Calculated properties

## tungsten diselenide, sheet
GGA-PBEsol results
ionization potential: 5.1 eV

## tetragonal potassium tetrachloropalladate(II) in P4/mmm, tetragonal
r²SCAN results
atomic volume: 29 Å^3/atom
experiment: volume 28.77 Å³/atom (diffraction)

## cubic CaO₄Rh₂ in Fd3̄m, cubic, +3% [111] uniaxial strain
optB88-vdW results
calculated energy gap: 1.2 eV

## Mg6ZnO7 in R-3m, +1% uniaxial strain along [11-20]
HSE06+D4 results
calculated energy gap: 5.3 eV

## Mg3Cu2P2S in P4/mmm
r²SCAN results
density of electronic states g(E) within roughly 0.2 eV on either side of the Fermi level: 0.430 states/eV per atom

## BiFeO3 in P4mm, -0.8% biaxial strain in the (001) plane
LDA+U results
electron band mass: 0.33 mₑ

## In2AlP2As in P3m1
GGA-PBE results
formation enthalpy: -0.3 eV atom⁻¹

## rhombohedral cadmium chloride in R3̄m, rhombohedral, +1.5% [11̄00] uniaxial strain
PBE+D3(BJ) results
c lattice constant: 17.38 Å
mass per unit volume: 4.037 g/cm3
avg. NN distance rNN: 2.651 Å
shortest bond length from Cd to its first coordination sphere: 2.651 Å
longest Cd bond length in the first coordination shell: 2.674 Å
average strain perpendicular to the loading direction: -0.492 %
experiment: unstrained CdCl2 (C19, R-3m): density 4.047 g/cm³; unstrained CdCl2 (R-3m): a = 3.846, c = 17.479 Å

## rhombohedral Cd₂GaIn₃O₈ in R3̄m, rhombohedral, under biaxial strain of +1.6% in the (0001) plane
MACE-MPA-0 (machine-learned potential) results
E_strain: 5.202 meV/atom
mean biaxial stress (tension positive): 3.698 GPa

## Te3O4 in Pmmm, at 6 GPa
PBE+D3 results
atomic volume: 20 Å^3/atom

## rhombohedral Ba₂LaO₆Sb in R3̄, rhombohedral
revTPSS results
remark: doubtful: it includes the strain energy of another functional's geometry
formation enthalpy: -2.7 eV atom⁻¹

## In2ScAlO6 in Cm, -1% uniaxial strain along [100]
GGA-PBE results
remark: doubtful
hole effective mass mh* harmonically averaged over directions: 2.977 mₑ

## rhombohedral Al₂B₆Cu in R3̄m, rhombohedral
GGA-PBE results
remark: without LO-TO splitting
highest phonon wavenumber at q = 0 (without LO–TO splitting): 893 cm⁻¹

## orthorhombic Co₃NiSi₈ in Cmmm, orthorhombic, under biaxial strain of -1.6% in the (001) plane
PET-MAD-S 1.6 (machine-learned potential) results
atomic volume: 12 Å^3/atom

## monoclinic Co₇NiTa₄ in C2/m, monoclinic
PET-OMat-S (machine-learned potential) results
atomic volume: 13 Å^3/atom

## MoAl2 in P4/mmm, +1.5% biaxial strain in the (001) plane
EAM (force field) results
remark: without LO-TO splitting
highest phonon wavenumber at q = 0 (without LO–TO splitting): 246 cm⁻¹

## monoclinic Al₈AsP₇ in Cm, monoclinic
GGA-PBEsol results
shortest bond length from Al to its first coordination sphere: 2.373 Å
longest Al bond length in the first coordination shell: 2.607 Å

## chalcopyrite silver indium telluride
PET-MAD-S 1.6 (machine-learned potential) results
atomic volume: 34 Å^3/atom
experiment: volume 33.02 Å³/atom (diffraction)

## rhombohedral Pb₂SSe in R3̄m, rhombohedral
SevenNet-0 (machine-learned potential) results
atomic volume: 29 Å^3/atom

## cubic CFe₃Ta₃ in Fd3̄m, cubic
GGA-PBE results
atomic volume: 13 Å^3/atom

## epsilon-FeSi in P213, -1.5% uniaxial strain along [111]
GGA-PBEsol results
lowest q = 0 optical phonon frequency ν_opt (minus sign if imaginary): 214.0 cm⁻¹

## rhombohedral CdLi₂P₂Zn in R3m, rhombohedral, under biaxial strain of +2% in the (0001) plane
PET-OMAD-S (machine-learned potential) results
E_strain: 5.521 meV/atom
mean biaxial stress (tension positive): 2.534 GPa

## tetragonal MoO₈Pb₂W in I4̄, tetragonal
HSE06@PBE results
calculated min. direct gap: 4.156 eV

## tetragonal C₂TiZr in P4/mmm, tetragonal
r²SCAN results
atomic volume: 12 Å^3/atom